Computed values

Task: estimate the SevenNet-l3i5 (machine-learned potential) result for tetragonal MnCoPd3Fe3 in P-4m2.
Answer: lowest ω_opt(Γ) (< 0 if imaginary) 50.96 cm-1

Task: estimate the DFT-LDA result for rhombohedral Al6MoO12 in R-3 (remark: doubtful).
Answer: reciprocal of the direction-averaged inverse hole effective mass 2.530 m0

Task: estimate the HSE06@PBE result for hexagonal La2O3 in P-3m1.
Answer: calculated energy gap 5.79 eV
In experiments on it, the band gap is 5.5 eV (optical edge).

Q: What does HSE give for monoclinic HfTiV2O8 in Cm?
A: The calculated energy gap is 2.77 eV.

Q: What does DFT-LDA give for Al4PAs3 in Amm2 (+5.4% shear strain between [001] and [010])?
A: The E_strain is 11.35 meV atom⁻¹ and the shear stress component is 3.098 GPa.

Task: estimate the GGA-PBEsol result for rhombohedral CrPt3Si4 in R3.
Answer: D_calc 11.51 g/cm3, average nearest-neighbor distance ⟨dNN⟩ 2.463 Å, a-axis lattice constant 6.827 Å, unit-cell edge length c 8.034 Å and Pt-site bond length averaged over the 13 nearest neighbours 2.749 Å

Q: What does PET-OMAD-S (machine-learned potential) give for orthorhombic CoNiGe2 in Pmn21 (applied [001]–[010] shear of +4.5%)?
A: The E_strain is 8.627 meV atom⁻¹ and the shear stress component is 4.806 GPa.

Task: estimate the PBEsol+U result for cubic WS3 in Pm-3m.
Answer: DOS within ~0.2 eV of EF 0.592 states/eV per atom

Task: estimate the GGA-PBEsol result for monoclinic Y4Sc3InN8 in P2/m.
Answer: reciprocal of the direction-averaged inverse hole effective mass 0.425 m0

Q: What does PET-OMat-S (machine-learned potential) give for trigonal MgCd2ZnS4 in P3m1 (+1% [1-100] uniaxial strain)?
A: The E_strain is 0.417 meV atom⁻¹ and the σ_uniaxial (tensile > 0) is 0.550 GPa.

Q: What does r2SCAN0 give for AlScFe2O6 in R3?
A: The net spin moment is 0.00 μB per atom.

Q: What does MACE-MPA-0 (machine-learned potential) give for orthorhombic SnTiO3 in Amm2?
A: The atomic volume is 13.7 A^3/atom.

Q: What does GGA-PBEsol give for HfZr3S8 in P-43m?
A: The heat of formation is -1.41 eV atom⁻¹.

Q: What does r²SCAN give for monoclinic Al8As7Sb in Pm (-2.4% [010] uniaxial strain)?
A: The atomic volume is 23.3 A^3/atom.

Q: What does GGA-PBE give for cubic Ga4Sb3As in P-43m (remark: doubtful)?
A: The DOS within ~0.2 eV of EF is 0.025 states/eV per atom.

Task: estimate the DFT-LDA result for orthorhombic HgPb3STe3 in Pmm2.
Answer: G_VRH 21.98 GPa and Young's modulus (Voigt–Reuss–Hill average) 55.86 GPa

Q: What does MS2 give for rhombohedral In3GaO6 in R3?
A: The calculated energy gap is 1.31 eV.

Task: estimate the PBE+D3(BJ) result for hexagonal HfVS4 in P-6m2 (in the unit cell of MoVS4).
Answer: DOS within ~0.2 eV of EF 0.563 states/eV per atom

Task: estimate the r²SCAN result for trigonal NiBi2 in P31m.
Answer: DOS within ~0.2 eV of EF 0.399 states/eV per atom

Q: What does MACE-MPA-0 (machine-learned potential) give for monoclinic Sr2MgB2O6 in C2/m (biaxial ε∥ = +1.5%, (010) plane)?
A: The atomic volume is 12.1 A^3/atom.
In the lab, unstrained Sr2MgB2O6 (C2/m) shows a volume of 11.35 Å³/atom (113 K, diffraction).

Task: estimate the GGA-PBE result for monoclinic Ag2CO3 (applied [100]–[010] shear of +2.4%) (remark: doubtful).
Answer: reciprocal of the direction-averaged inverse hole effective mass 1.159 m0

Q: What does rSCAN give for rhombohedral Fe3AsO7 in R3m (ferromagnetically ordered) (remark: doubtful: it includes the strain energy of another functional's geometry)?
A: The heat of formation is -1.43 eV atom⁻¹.

Task: estimate the GGA-PBEsol result for tetragonal RbCdClI2 in P4/mmm (under 4 GPa pressure).
Answer: calculated minimum direct energy gap 0.830 eV

Task: estimate the PBE+D2 result for hexagonal MoSeTe in P63mc (biaxial ε∥ = -1%, (0001) plane).
Answer: E_strain 2.760 meV atom⁻¹ and mean in-plane stress (negative in compression) -1.967 GPa